PBEsol predicts that Tl2HfBr5I [I4mm] has a theoretical Eg^dir of 2.616 eV. PBEsol predicts that hafnium germanate (HfGeO₄) [I4₁/a, #88] (+6.75% shear, axes [110] and [001]) has a strain energy of 11.14 meV/atom and a tangential stress of 4.894 GPa. HSE06 gives Rb₂SeI₆ [Fm3̄m, #225] an incompressibility of 9 GPa. r2SCAN predicts that BiPtMgLi [F4̄3m, #216] (cell parameters taken from LiMgPtSb) has a nearest-neighbor distance averaged over all atoms of 2.806 angstrom and a ⟨dNN⟩ (Bi site, 8-fold coordination) of 2.806 angstrom. PET-OMat-S (machine-learned potential) gives MgLaNi2As2 [P-3m1] a shear modulus (VRH average) of 52.59 GPa, an E_VRH of 134.3 GPa, a C11 of 201.3 GPa, a C12 of 66.94 GPa, a C13 of 63.07 GPa and a C33 of 132.1 GPa. HSE06 predicts that Ca₂Sr₂Sb₂Te [I4/mmm, #139] has a theoretical VBM–CBM gap of 1.03 eV. LDA gives Cs2LiNF6 [Fm-3m] (at 3 GPa) a theoretical Eg^dir of 2.965 eV. r2SCAN+D3(BJ) predicts that GePBr [P63mc] (at 1 GPa) (remark: without LO-TO splitting) has a top zone-centre optical mode of 364 cm^-1. vdW-DF-C09 gives ZnLaCa [I4mm, #107] (uniaxially strained by -0.8% along [100]) a volume of 28.4 Å³/atom. GLLB-SC gives MgZn5Se2Te4 [P3m1] (+2.4% biaxial strain in the (0001) plane, other dimensions held) a harmonic mean of the directional hole effective masses of 0.304 m_0. PET-OMat-S (machine-learned potential) gives WLiRbO₄ [P6₃, #173] a minimum optical phonon frequency ω_min at the Γ point (imaginary modes negative) of 27.83 cm^-1. PBEsol gives Cd₂Sn₂SeTe₃ [I4/mmm, #139] a density of states within about 0.2 eV of the Fermi energy of 0.248 states/eV per atom. r2SCAN gives PbMn₃ [Pm3̄m, #221] (remark: not the ground state) a total magnetic moment per atom of 3.01 μ_B/atom. evGW0@r2SCAN predicts that alpha-Cu₂BaSe₂ has a theoretical Eg^dir of 1.204 eV. Experimentally, it has a band gap of 1.8 eV (powder, 295 K, diffuse reflectance). PBEsol predicts that HgNa [Pmma, #51] (at 4 GPa, starting from the Cmcm structure) has a density of states within about 0.4 eV of the Fermi energy of 0.364 states/eV per atom and an enthalpy difference with respect to the Pmma structure of 3.900 meV/atom. PBEsol gives NbVPd6 [P-6m2] a total magnetic moment per atom of 0.17 μ_B/atom. rVV10 predicts that BNH₂ [P4₃2₁2, #96] (at 0.5 GPa) has a harmonic mean of the directional hole effective masses of 5.001 m_0. r2SCAN+D3(BJ) predicts that antimonyl bromide (SbOBr) [P4/nmm, #129] (+1.5% (001) biaxial strain) has an electron effective mass of 0.36 m_0. PET-OMAD-S (machine-learned potential) predicts that Cu₂LuSi [Cmcm, #63] has an enthalpy of formation of -0.45 eV/atom. DD-r2SCANH gives C₁₀H₄N₂S₂ [P1̄, #2] (-1% (010) biaxial strain) a theoretical Eg^dir of 4.037 eV. MACE-MPA-0 (machine-learned potential) gives NiCoMnV [Pmmm, #47] an incompressibility of 171 GPa. r2SCAN+rVV10 gives Ni₂Au₃Sr [P6/mmm, #191] a total magnetic moment per atom of 0.08 μ_B/atom. PET-OMat-S+D3(BJ) (machine-learned potential) gives stannic fluoride (SnF₄) [C2/c, #15] (at 3 GPa) a minimum optical phonon frequency ω_min at the Γ point (imaginary modes negative) of 115.2 cm^-1. PBEsol gives Zn₃Ni₂CoIr₃Y₆ [Imm2, #44] a theoretical VBM–CBM gap of 0.00 eV.